DFT results

LDA gives Al₂Zr₅C₃ (space group R3̄m) ((0001) plane strained biaxially by -1%) a theoretical band gap of 0.00 eV. HSE06@PBE predicts that ordered Mg₀.₅Zn₀.₅O (space group P6̄m2) (-0.8% axial strain in the [0001] direction) has a theoretical band gap of 2.99 eV. Experiment gives Mg0.5Zn0.5O (alloy) a band gap of 4.5 eV (film). PBE predicts that CuSbS₂ (space group R3̄m) (at the lattice parameters of CuSbSe₂) (remark: doubtful: so small a gap may close between the k-points) has a theoretical band gap of 0.02 eV. As measured, CuSbS2 (Pnma) has an optical gap of 1.5 eV (surface oxidised to antimony oxide, optical measurements). PBE0 predicts that fluorite CdF₂ has a theoretical band gap of 5.71 eV. Experiment gives it a band gap of 8.0 eV (approximate). HSEsol predicts that monoclinic Ga₂O₃ has a theoretical band gap of 3.69 eV. As measured, it has a band gap of 4.9 eV (monoclinic). HSE06@PBE predicts that Ga₂Al₂SbAs₃ (space group Pm) has a theoretical band gap of 1.23 eV. PBEsol predicts that Al₆TaTi (space group C2/m) ((001) plane strained biaxially by -2%) has a theoretical band gap of 0.00 eV. r2SCANh predicts that ordered Sc₀.₅Al₀.₅N (space group P4/mmm) has a theoretical band gap of 1.84 eV. LDA predicts that α-Si3N4 (space group P31c) (+2.4% biaxial strain in the (0001) plane) has a theoretical band gap of 4.04 eV. When unstrained Si3N4 (P31c) is measured, the optical gap is 5.6 eV (powder, diffuse reflectance edge). PBE predicts that HfNiF₆ (space group Fm3̄m) (remark: doubtful) has a theoretical band gap of 1.71 eV. LDA gives VZrS2Te2 (space group P-6m2) (on the lattice of WZrS2Te2) a theoretical band gap of 0.00 eV. HSE06 gives AlInMgO₄ (space group R3m) (+1% axial strain in the [11̄00] direction) a theoretical band gap of 4.27 eV. HSE06 gives Sc₂Ge₂S₅ (space group P3̄m1) a theoretical band gap of 1.38 eV. PBE predicts that NbTaO₅ (space group Pmn2₁) has a theoretical band gap of 2.20 eV. PBEsol predicts that Ca₃BN₂Br₃ (space group R32) ((0001) plane strained biaxially by +3%) has a theoretical band gap of 3.15 eV. HSE06@PBE gives Al₂GaP₃ (space group P3m1) a theoretical band gap of 2.26 eV. r2SCAN+D3(BJ) gives AlBN₂ (space group Imm2) (-0.8% axial strain in the [010] direction) a theoretical band gap of 2.96 eV. LAK gives h-Al₂Ti (at the lattice parameters of MoAl₂) a theoretical band gap of 0.00 eV. HSE06 predicts that Al₄Ba₂AsP₃ (space group P2₁) (-0.5% axial strain in the [100] direction) (remark: doubtful: the k-points may have missed a band edge, or a crossing of bands) has a theoretical band gap of 1.58 eV. PBE0@PBE predicts that ordered Ge₀.₂₅Si₀.₇₅O₂ (space group P3) has a theoretical band gap of 7.50 eV. PBE gives BiRbO₂ (space group R3̄m) a theoretical band gap of 0.86 eV. HSE06@PBE predicts that ordered Ga₀.₅In₁.₅O₃ (space group R3) has a theoretical band gap of 2.90 eV. WC gives BaSO₃ (space group P2₁/m) a theoretical band gap of 4.22 eV. PBE+D3(BJ) predicts that ordered Ta₀.₇₅Nb₀.₂₅S₂ (space group Pmm2) ((010) plane strained biaxially by +0.5%) has a theoretical band gap of 0.00 eV.